{"compound": "(100)-oriented Mn2AlSb surface", "space_group": "P2_1, monoclinic", "system": "4.9 Å thick", "method": "DFT (PBE)", "work function Φ [eV]": 4.27}
{"compound": "(0001)-oriented trigonal tellurium surface", "space_group": "P3_221, trigonal", "system": "9.9 Å thick", "method": "r2SCAN+rVV10", "work function Φ [eV]": 4.49, "measured": "Te (P3121): work function 4.95 eV"}
{"compound": "(110)-oriented La2CuSi surface", "space_group": "P4/mmm, tetragonal", "system": "10.3 Å thick", "method": "DFT (PBE)", "work function Φ [eV]": 3.05}
{"compound": "(110)-oriented HfPtSi surface", "space_group": "Pnma, orthorhombic", "system": "10.0 Å thick", "method": "DFT (r2SCAN)", "work function Φ [eV]": 4.10}
{"compound": "Zr3CN2", "space_group": "P-3m1", "system": "(10-10) surface, 11.3 Å film", "method": "DFT (PBEsol)", "work function Φ [eV]": 3.56}
{"compound": "C", "space_group": "R-3m", "system": "sheet, 1 layer", "method": "DFT (r2SCAN)", "remark": "doubtful", "work function Φ [eV]": 4.30, "measured": "C (P63/mmc): work function 4.8 eV (film, 7 layers, Kelvin probe force microscopy in ultra-high vacuum)"}
{"compound": "(11-20)-oriented silver subfluoride surface", "space_group": "P-3m1, trigonal", "system": "5.8 Å thick", "method": "DFT (r2SCAN)", "work function Φ [eV]": 4.53}
{"compound": "SnSSe", "system": "Cl dopant on a S site in a sheet, dopant: Cl, 8.33%", "method": "PBE+D3", "remark": "doubtful: the k-mesh, or the interpolation on it, may be too coarse", "work function Φ [eV]": 5.20}